DFT results

K3InCl6 in Fm-3m, P = 3 GPa
functional: PET-MAD-S 1.6 (machine-learned potential)
V/N: 28.4 Å³/atom
lab value: K3InCl6 (P21/c) at ambient pressure: volume = 27.65 Å³/atom (295 K, diffraction)

Ge8S3Se5 in C2/m, P = 1 GPa
functional: PBE
V/N: 21.2 Å³/atom

LuYPCl in R3m
functional: PBEsol
V/N: 21.2 Å³/atom

Sn2FeNbO6 in P4/mmm
functional: PBE
remark: not the ground state
V/N: 12.7 Å³/atom